Hf₂Ni₃Si₄ (space group P3̄m1); PET-OMat-S (machine-learned potential); cell volume per atom: 15 Å³/atom
Fe₃Cu (space group P6₃/mmc); EAM (force field); cell volume per atom: 12 Å³/atom
BiMoN3 (space group Ama2), -1% uniaxial strain along [100]; SevenNet-l3i5 (machine-learned potential); cell volume per atom: 16 Å³/atom
cubic Laves phase HfW₂; HSE06; cell volume per atom: 18 Å³/atom [experimental value: volume 18.08 Å³/atom (diffraction)]
half-Heusler TiPtGe, +1.5% uniaxial strain along [110]; r2SCAN; cell volume per atom: 18 Å³/atom
MnPd₂PtNi₄ (space group P4/mmm); PBEsol; cell volume per atom: 12 Å³/atom
Mn2Zn2N (space group P4/mmm); MACE-MPA-0 (machine-learned potential); cell volume per atom: 13 Å³/atom
LaAlF6 (space group Fm-3m), +2% uniaxial strain along [110]; CHGNet 0.3.0 (machine-learned potential); cell volume per atom: 18 Å³/atom
CoNi₃TaGe (space group P3m1); PBEsol; cell volume per atom: 12 Å³/atom
NaBi (space group P6₃/mmc); r2SCAN; cell volume per atom: 30 Å³/atom
L12 TiPd₃ (space group Pm3̄m), +1.2% biaxial strain in the (111) plane; PBEsol; cell volume per atom: 15 Å³/atom [experimental value: unstrained TiPd3 (Pm-3m): volume 13.94 Å³/atom (diffraction)]
ordered MoTa₀.₅Nb₀.₅As₃ (space group Cm), at 6 GPa; r2SCAN; cell volume per atom: 17 Å³/atom
KAgCl₃ (space group R3̄c), +1.6% biaxial strain in the (0001) plane; LDA; cell volume per atom: 24 Å³/atom
InS (space group Pnnm); HSE06; cell volume per atom: 26 Å³/atom [experimental value: volume 23.29 Å³/atom (diffraction)]
1T-SiTe₂; LDA; cell volume per atom: 26 Å³/atom
Fe₂TlS₂ (space group I4/mmm); r2SCAN; cell volume per atom: 17 Å³/atom